{"formula": "(112̄0)-oriented Cd₂SeTe surface", "sg": "R3m", "case": "11.1 Å thick", "xc": "HSE06@PBE", "computed energy gap [eV]": 1.88}
{"formula": "AlInN₂", "sg": "P3m1", "case": "neutral vacancy on the aluminum sublattice (site 1 of 3), pure-element reservoirs, 36-atom supercell", "xc": "PBE", "E_form [eV]": 8.29}
{"formula": "(001)-oriented Co surface", "sg": "Fd3̄m", "case": "4.3 Å thick", "xc": "PBEsol", "mean NN distance [Å]": 2.249, "separation of the film's two opposite outermost atomic planes [Å]": 3.184, "shortest interatomic contact [Å]": 2.166}
{"formula": "(112̄0)-oriented hcp Ru surface", "sg": "P6₃/mmc", "case": "9.5 Å thick", "xc": "LDA", "near-Fermi-level density of states (DOS, window half-width ≈ 0.2 eV) [states/eV per atom]": 1.431}
{"formula": "3R-MoSSe", "sg": "R3m", "case": "two-dimensional crystal, 3L", "xc": "rVV10", "remark": "doubtful", "electron work function [eV]": 3.86}
{"formula": "Hg₅CdSeS₅", "sg": "Pm", "xc": "PBE", "formation energy [eV/atom]": -0.24}
{"formula": "AsPS₃", "sg": "P2₁/c", "case": "neutral phosphorus-on-sulfur antisite defect (site 2 of 3), 40-atom supercell", "xc": "PBE+D3(BJ)", "computed largest energy gap near the Fermi level [eV]": 1.192, "computed HOMO-LUMO gap [eV]": 0.324}
{"formula": "HfZr2N3", "sg": "I4/mmm", "case": "(001) surface, 13.8 Å film", "xc": "PBEsol", "near-Fermi-level density of states (DOS, window half-width ≈ 0.2 eV) [states/eV per atom]": 0.321}
{"formula": "(001)-oriented Al₄Co surface", "sg": "I4/m", "case": "3.8 Å thick", "xc": "PBEsol", "mean NN distance [Å]": 2.503, "separation of the film's two opposite outermost atomic planes [Å]": 2.156, "shortest interatomic contact [Å]": 2.503}
{"formula": "RbLaF4", "sg": "R-3m", "xc": "PBEsol+D3(BJ)", "remark": "without LO-TO splitting", "ω_max(Γ) [1/cm]": 432}
{"formula": "NbSnS2", "sg": "P63/mmc", "case": "Ga substituting for Sn, 1 in 8", "xc": "revTPSS", "near-Fermi-level density of states (DOS, window half-width ≈ 0.4 eV) [states/eV per atom]": 0.349}
{"formula": "PtNi₇GeSi₃", "sg": "Pm", "xc": "revTPSS", "remark": "doubtful: it includes the strain energy of another functional's geometry", "formation energy [eV/atom]": -0.55}
{"formula": "MoSTe", "sg": "P-3m1", "case": "neutral Te-on-Mo antisite, under +3% of biaxial strain in the (0001) plane (on the ordered crystal's own axes), 24-atom cell", "xc": "rev-vdW-DF2", "remark": "doubtful", "total spin magnetic moment of the cell [μB]": 0.243, "maximum local spin moment [μB]": 0.027}
{"formula": "ScInN2", "sg": "P4/mmm", "case": "neutral O interstitial, 32-atom cell", "xc": "HSE06", "computed largest energy gap near the Fermi level [eV]": 1.755, "computed HOMO-LUMO gap [eV]": 1.755}
{"formula": "(101̄0)-oriented FeNi surface", "sg": "R3̄m", "case": "4.4 Å thick", "xc": "PBE", "near-Fermi-level density of states (DOS, window half-width ≈ 0.2 eV) [states/eV per atom]": 1.184, "spin polarisation in the vicinity of the Fermi level [%]": -71.61, "maximum local spin moment [μB]": 2.895}
{"formula": "(100)-oriented Au₃Pd surface", "sg": "I4/mmm", "case": "4.1 Å thick", "xc": "LDA (VWN)", "remark": "doubtful: it includes the strain energy of another functional's geometry", "surface energy γ [J m⁻²]": 1.65}
{"formula": "Sn₃WS₈", "sg": "R3̄m", "xc": "PBE", "near-Fermi-level density of states (DOS, window half-width ≈ 0.4 eV) [states/eV per atom]": 0.398}
{"formula": "(110)-oriented NiCoRu₂ surface", "sg": "Pmmm", "case": "8.4 Å thick", "xc": "PBEsol", "electron work function [eV]": 5.24}
{"formula": "Ti₃HfSi₈", "sg": "C222", "case": "neutral vacancy on the titanium sublattice (site 2 of 2), pure-element reservoirs, 36-atom supercell", "xc": "PBEsol", "E_form [eV]": 4.14}
{"formula": "(100)-oriented PtRu₃ surface", "sg": "Imm2", "case": "8.1 Å thick", "xc": "r2SCAN", "electron work function [eV]": 4.75}
{"formula": "(100)-oriented orthorhombic Bi₂Se₃ surface", "case": "5.8 Å thick", "xc": "HSE06@PBE", "computed minimum direct band gap [eV]": 1.786, "measured": "bulk Bi2Se3 (quintuple-layer structure, R-3m): band gap 0.3 eV (ARPES)"}
{"formula": "(001)-oriented rock-salt LaTe surface", "case": "9.7 Å thick", "xc": "PET-OMat-S (machine-learned potential)", "surface energy γ [J m⁻²]": 0.33}
{"formula": "(112̄0)-oriented wurtzite SiGe surface", "case": "H-terminated 7.8 Å slab", "xc": "r2SCAN", "conduction band minimum below the vacuum level [eV]": 2.98}
{"formula": "(112̄0)-oriented Mg₂PCl surface", "sg": "P6̄m2", "case": "6.7 Å thick", "xc": "PBE", "valence band maximum below the vacuum level [eV]": 4.85}